First-principles data

## alpha-SnSe (Pnma), sheet, 2 layers
r2SCAN+rVV10 results
electron affinity: 3.5 eV
measured: SnSe (orthorhombic (GeS-type, Pnma)): electron affinity 4.03 eV ((100) face, photoemission plus optical absorption)

## δ-GaSe, free-standing 2D crystal, 2 layers
PBE0@PBE results
electron affinity: 3.2 eV
measured: GaSe (phase not stated): electron affinity 3.35 eV

## MgZnO2 (R-3m), (10-10) surface, 4.4 Å film
GGA-PBE results
electron affinity: 3.3 eV

## (100)-oriented ordered MgSn0.5Si0.5N2 surface (I-4), 4.7 Å film
HSE06@PBE results
electron affinity: 3.5 eV

## (110)-oriented ordered Sn0.5Si0.5C surface (I-42d), 10.1 Å film
rev-vdW-DF2 results
electron affinity: 4.9 eV

## ordered InSe0.5S0.5 (R3m), free-standing 2D crystal, 4 layers
GGA-PBE results
remark: doubtful
electron affinity: 5.2 eV

## akimotoite (MgSiO3), (0001) face, 9.1 Å film
GGA-PBE results
electron affinity: 1.1 eV

## HfSnSeS3, sheet
r2SCAN+D3(BJ) results
electron affinity: 6.2 eV